When InGaAlN3 (space group Cm) is calculated with GGA-PBEsol, the E_f is -0.64 eV atom⁻¹.
We ran PET-OMat-S (machine-learned potential) on ordered Zr0.2Ti0.8N (space group I4/m) and found that its E_f is -1.75 eV atom⁻¹.
When MnRuP2 (space group P21/m) is calculated with GGA-PBEsol, the E_f is -0.70 eV atom⁻¹.
We ran AM05 on BeZn3O4 (space group Cm) (remark: doubtful: it includes the strain energy of another functional's geometry) and found that its E_f is -1.76 eV atom⁻¹.
We ran GGA-PBE on SnSi2CGe2 (space group P3m1) and found that its E_f is 0.43 eV atom⁻¹.
We ran GGA-PBE on Na3As2PH18 (space group P-3m1) and found that its E_f is 0.23 eV atom⁻¹.
When PdNiGe2 (space group Pmn21) is calculated with GGA-PBEsol, the E_f is -0.40 eV atom⁻¹.
We ran r2SCAN meta-GGA on GeSiN2O (space group Cm) (remark: doubtful: it includes the strain energy of another functional's geometry) and found that its E_f is -1.20 eV atom⁻¹.
When KRbSr2Cl6 (space group Cmmm) is calculated with GGA-PBE, the E_f is -2.28 eV atom⁻¹.
We ran GGA-PBEsol on B3P2N (space group Cmc21) and found that its E_f is -0.46 eV atom⁻¹.
We ran LAK on a sheet of InSbSeTe2 (space group R3m) (1-layer) (remark: doubtful: it includes the strain energy of another functional's geometry) and found that its E_f is -0.23 eV atom⁻¹.
We ran PET-OMat-S (machine-learned potential) on IrCo3Ni2 (space group P-3m1) and found that its E_f is 0.07 eV atom⁻¹.
We ran GGA-PBE on ordered Sc0.6Ga0.4N (space group Immm) and found that its E_f is -1.10 eV atom⁻¹.
We ran DFT-LDA on alpha-BeCl2 (space group Ibam) (remark: doubtful: it includes the strain energy of another functional's geometry) and found that its E_f is -1.61 eV atom⁻¹. Experiment gives BeCl2 (Ibam) a formation enthalpy of -494 kJ/mol (SiS2 type).
We ran MS2 on Lu4Al3GaO12 (space group R3) (remark: doubtful: it includes the strain energy of another functional's geometry) and found that its E_f is -3.26 eV atom⁻¹.
We ran rev-vdW-DF2 on a sheet of MoSeTe (space group C2/m) (1 layer) and found that its E_f is -0.37 eV atom⁻¹.
When SnGeSTe (space group R3m) is calculated with GGA-PBE (remark: doubtful: it includes the strain energy of another functional's geometry), the E_f is -0.22 eV atom⁻¹.
We ran optB88-vdW on ordered Ta0.5Nb0.5 (space group Cmmm) (remark: doubtful: it includes the strain energy of another functional's geometry) and found that its E_f is 0.01 eV atom⁻¹.
When a sheet of BiSbSe2Te (space group P2/m) (1-layer) is calculated with PBEsol+D3(BJ) (remark: doubtful: it includes the strain energy of another functional's geometry), the E_f is -0.12 eV atom⁻¹.
When Cd4Zn4Se3Te5 (space group Pm) is calculated with r2SCAN meta-GGA, the E_f is -0.63 eV atom⁻¹.
When AlFe3Co2Ni2 (space group I4mm) is calculated with GGA-PBEsol, the E_f is -0.14 eV atom⁻¹.
We ran revTPSS on Cs2Ge2Cl3Br3 (space group Cm) (remark: doubtful: it includes the strain energy of another functional's geometry) and found that its E_f is -1.27 eV atom⁻¹.
We ran GGA-PBEsol on V2MnCo (space group P4/mmm) and found that its E_f is -0.20 eV atom⁻¹.
When HgSiN2 (space group P3m1) is calculated with r2SCAN meta-GGA (remark: doubtful: it includes the strain energy of another functional's geometry), the E_f is 0.17 eV atom⁻¹.
We ran GGA-PBEsol on BaTaSbO6 (space group P312) and found that its E_f is -2.47 eV atom⁻¹.
We ran PET-OMat-S (machine-learned potential) on K2BiPb3 (space group R-3m) and found that its E_f is -0.24 eV atom⁻¹.
When pseudobrookite-type Al2TiO5 is calculated with r2SCAN meta-GGA, the E_f is -3.30 eV atom⁻¹. In the lab, it shows a formation enthalpy of -2625.5 kJ/mol (298 K).
We ran r2SCAN meta-GGA on Ca3AsPO8 (space group R3m) and found that its E_f is -2.82 eV atom⁻¹.
We ran GGA-PBEsol on rhombohedral LaAlO3 (space group R-3c) and found that its E_f is -3.45 eV atom⁻¹. Experiment gives it a formation enthalpy of -1801.6 kJ/mol (perovskite, 298 K).
When Li2HCl (space group R-3m) is calculated with PET-MAD-S 1.6 (machine-learned potential), the E_f is -1.17 eV atom⁻¹.
We ran MACE-MPA-0+D3(BJ) (machine-learned potential) on ferroelectric LiNbO3 and found that its E_f is -2.68 eV atom⁻¹. As measured, it has a formation enthalpy of -1342 kJ/mol (rhombohedral, powder, 298 K, oxide melt solution calorimetry with thermochemical cycle).
We ran GGA-PBE on LuNbO4 (space group P2/c) and found that its E_f is -3.18 eV atom⁻¹.